compound, symmetry, expt., theory, remark, result
Ti2O2F3, "Cc, no. 9", -, r²SCAN+U and HSE06, -, electronic dielectric constant 3.92; ionic dielectric constant 17.3; refractive index 1.98; n_max − n_min 0.144; reflectance R (hν < Eg) 0.108; electronic contribution to the polarizability 9.49 Å³ per formula unit
TaFeRuGa, "F-43m, no. 216", -, DFT-r2SCAN, -, electronic dielectric constant 31.7; ionic dielectric constant 23.6; refractive index 5.63; n_max − n_min 0.000; reflectance R (hν < Eg) 0.488; electronic contribution to the polarizability 11.9 Å³ per formula unit
LuRu3O9, "P21/m, no. 11", -, r²SCAN and PBEsol+U, has imaginary modes, electronic dielectric constant 19.4; refractive index 4.40; n_max − n_min 1.408; reflectance R (hν < Eg) 0.396; electronic contribution to the polarizability 30.1 Å³ per formula unit; highest longitudinal-optic (LO) polar mode frequency 762 cm^-1
MgScO(BO3), "Pmc21, no. 26", -, DFT-r2SCAN, -, electronic dielectric constant 3.30; ionic dielectric constant 8.53; refractive index 1.82; n_max − n_min 0.066; reflectance R (hν < Eg) 0.084; electronic contribution to the polarizability 7.42 Å³ per formula unit
C8H14O12Sr2, "P21/c, no. 14", -, DFT-HSE06, -, electronic dielectric constant 2.44; refractive index 1.56; n_max − n_min 0.053; reflectance R (hν < Eg) 0.048; electronic contribution to the polarizability 26.1 Å³ per formula unit
KNaSe, "Pnma, no. 62", -, r²SCAN and r²SCAN+rVV10, -, electronic dielectric constant 3.63; ionic dielectric constant 3.92; refractive index 1.91; n_max − n_min 0.012; reflectance R (hν < Eg) 0.097; electronic contribution to the polarizability 9.16 Å³ per formula unit
PtScTaO6, "P42nm, no. 102", -, DFT-r2SCAN, -, electronic dielectric constant 6.10; ionic dielectric constant 12.6; refractive index 2.47; n_max − n_min 0.172; reflectance R (hν < Eg) 0.179; electronic contribution to the polarizability 15.6 Å³ per formula unit
AgAsO3, "R-3, no. 148", -, DFT-r2SCAN, -, electronic dielectric constant 4.42; ionic dielectric constant 7.40; refractive index 2.10; n_max − n_min 0.014; reflectance R (hν < Eg) 0.126; electronic contribution to the polarizability 7.58 Å³ per formula unit
alpha-Ga4GeO8, C2/m, -, DFT-HSE06, -, electronic dielectric constant 3.46; refractive index 1.86; n_max − n_min 0.074; reflectance R (hν < Eg) 0.091; electronic contribution to the polarizability 15.2 Å³ per formula unit
GdCrO4, "I4122, no. 98", -, DFT-HSE06, -, electronic dielectric constant 4.13; refractive index 2.03; n_max − n_min 0.216; reflectance R (hν < Eg) 0.116; electronic contribution to the polarizability 9.94 Å³ per formula unit
MgCdS2, "P-4m2, no. 115", -, DFT-r2SCAN, -, electronic dielectric constant 4.52; ionic dielectric constant 2.98; refractive index 2.13; n_max − n_min 0.009; reflectance R (hν < Eg) 0.130; electronic contribution to the polarizability 12.4 Å³ per formula unit
Ba2Ti4O9F2, "C2/m, no. 12", -, DFT-HSE06, -, electronic dielectric constant 4.35; refractive index 2.09; n_max − n_min 0.095; reflectance R (hν < Eg) 0.124; electronic contribution to the polarizability 27.3 Å³ per formula unit
SiC, "P3m1, no. 156", "SiC (3C, F-43m): electronic permittivity = 6.38 (infrared transmission); SiC (6-layer polytype, P63mc): size of the birefringence = 0.043 (at 589 nm, Thibault's sodium-light value); SiC (wurtzite, P63mc): refractive index = 2.648 (at 589.5 nm)", DFT-HSE06, -, electronic dielectric constant 6.42; refractive index 2.53; n_max − n_min 0.035; reflectance R (hν < Eg) 0.188; electronic contribution to the polarizability 3.18 Å³ per formula unit
KPrSiSe4, "P21, no. 4", -, DFT-HSE06, -, electronic dielectric constant 4.96; refractive index 2.23; n_max − n_min 0.285; reflectance R (hν < Eg) 0.145; electronic contribution to the polarizability 27.1 Å³ per formula unit
Bi(SO4)F, "C2/m, no. 12", -, DFT-r2SCAN, -, electronic dielectric constant 3.17; ionic dielectric constant 12.2; refractive index 1.78; n_max − n_min 0.055; reflectance R (hν < Eg) 0.079; electronic contribution to the polarizability 10.3 Å³ per formula unit
TlScTe2, "R-3m, no. 166", -, r²SCAN and r²SCAN+rVV10, -, electronic dielectric constant 11.0; ionic dielectric constant 13.7; refractive index 3.32; n_max − n_min 0.113; reflectance R (hν < Eg) 0.289; electronic contribution to the polarizability 22.9 Å³ per formula unit
RbAuO2, Cmcm, -, DFT-HSE06, -, electronic dielectric constant 3.23; refractive index 1.80; n_max − n_min 0.668; reflectance R (hν < Eg) 0.081; electronic contribution to the polarizability 8.82 Å³ per formula unit
Ba2MnB6O12, R-3, -, r²SCAN+U and HSE06, -, electronic dielectric constant 2.82; ionic dielectric constant 4.73; refractive index 1.68; n_max − n_min 0.117; reflectance R (hν < Eg) 0.064; electronic contribution to the polarizability 22.3 Å³ per formula unit
TiVO4, "I41md, no. 109", -, r²SCAN+U and HSE06, has imaginary modes, electronic dielectric constant 6.84; refractive index 2.61; n_max − n_min 0.034; reflectance R (hν < Eg) 0.200; electronic contribution to the polarizability 9.59 Å³ per formula unit; highest longitudinal-optic (LO) polar mode frequency 868 cm^-1
SrZrSi3O9, "P-6c2, no. 188", -, DFT-HSE06, -, electronic dielectric constant 2.74; refractive index 1.65; n_max − n_min 0.017; reflectance R (hν < Eg) 0.061; electronic contribution to the polarizability 16.8 Å³ per formula unit
Hf(AsO4)F, C2/m, -, DFT-r2SCAN, -, electronic dielectric constant 3.35; ionic dielectric constant 8.19; refractive index 1.83; n_max − n_min 0.055; reflectance R (hν < Eg) 0.086; electronic contribution to the polarizability 9.40 Å³ per formula unit
Zn2Fe2OTe3, "P-4m2, no. 115", -, r²SCAN and PBEsol+U, -, electronic dielectric constant 10.6; ionic dielectric constant 7.93; refractive index 3.25; n_max − n_min 0.028; reflectance R (hν < Eg) 0.281; electronic contribution to the polarizability 33.3 Å³ per formula unit
Ca3CuIrO6, "C2/c, no. 15", -, r²SCAN and HSE06, -, electronic dielectric constant 4.48; ionic dielectric constant 9.63; refractive index 2.12; n_max − n_min 0.230; reflectance R (hν < Eg) 0.128; electronic contribution to the polarizability 17.3 Å³ per formula unit
CaV2O4, "P21/c, no. 14", -, r²SCAN+U and HSE06, -, electronic dielectric constant 4.69; ionic dielectric constant 9.40; refractive index 2.17; n_max − n_min 0.083; reflectance R (hν < Eg) 0.136; electronic contribution to the polarizability 9.76 Å³ per formula unit